First-principles data

Within r²SCAN+rVV10, cubic Y2PdGe [Fm-3m] is found to have a V/N of 22 A^3/atom.
Within r2SCAN meta-GGA, hexagonal Li2SmAu3 [P63/mmc] is found to have a V/N of 19 A^3/atom.
Within r2SCAN meta-GGA, monoclinic Ag8Zn4Al [C2/m] (spin polarization neglected) is found to have a V/N of 16 A^3/atom.
Within r2SCAN meta-GGA, monoclinic Hf15OsGe16 [Cm] (spin polarization neglected) is found to have a V/N of 18 A^3/atom.
In experiments on KLaTe2 (R-3m), the volume is 38.36 Å³/atom (diffraction). Within r²SCAN+rVV10, KLaTe2 [R-3m] is found to have a V/N of 38 A^3/atom.
rhombohedral TaNb2C2 [R-3m] was studied in r2SCAN meta-GGA, where its V/N equals 13 A^3/atom.
Within r2SCAN meta-GGA, orthorhombic CaTi2SnO6 [Pmc21] is found to have a V/N of 12 A^3/atom.
Within r2SCAN meta-GGA, orthorhombic Zr3BeP2 [Pnma] is found to have a V/N of 16 A^3/atom.
orthorhombic Fe3Ga2Ge4 [Cmcm] was studied in r2SCAN meta-GGA, where its V/N equals 14 A^3/atom.
cubic TaGe [P213] was studied in r2SCAN meta-GGA, where its V/N equals 17 A^3/atom.
orthorhombic Hg4Te3Se [Pmn21] was studied in r²SCAN+rVV10, where its V/N equals 33 A^3/atom.
TcSi7O16 [P1] was studied in r²SCAN0, where its V/N equals 15 A^3/atom.
trigonal HoAgTeS [P3m1] was studied in r²SCAN+rVV10, where its V/N equals 27 A^3/atom.
Within r²SCANh, monoclinic Ge23RuO48 [C2] is found to have a V/N of 14 A^3/atom.
Within r²SCAN+rVV10, triclinic Ag8Cd4Si4Te7Se8S [P1] is found to have a V/N of 27 A^3/atom.
tetragonal Sn2MoO6 [P42/mnm] was studied in HSE06 hybrid DFT, where its V/N equals 12 A^3/atom.
Within r²SCAN+rVV10, tetragonal Cs2HgSiTe4 [I-42m] is found to have a V/N of 38 A^3/atom.
chalcopyrite GaAlAs2 was studied in r2SCAN meta-GGA, where its V/N equals 23 A^3/atom.
Experiment gives Er3GaS6 (Cmc21) a volume of 21.75 Å³/atom (diffraction). orthorhombic Er3GaS6 [Pnnm] was studied in r2SCAN meta-GGA, where its V/N equals 20 A^3/atom.
LaAg2Al2 [P4/nmm] was studied in r2SCAN meta-GGA, where its V/N equals 21 A^3/atom.
In the lab, RbB3O5 (P212121) shows a volume of 12.39 Å³/atom (diffraction). Within r2SCAN meta-GGA, orthorhombic RbB3O5 [P212121] is found to have a V/N of 13 A^3/atom.
Within r²SCAN+rVV10, triclinic AuIn17Se27 [P1] is found to have a V/N of 26 A^3/atom.
FeCH3PO3·H2O [P21] was studied in r²SCAN+rVV10, where its V/N equals 10 A^3/atom.
Within r2SCAN meta-GGA, YMn2C2 [P-3m1] is found to have a V/N of 13 A^3/atom.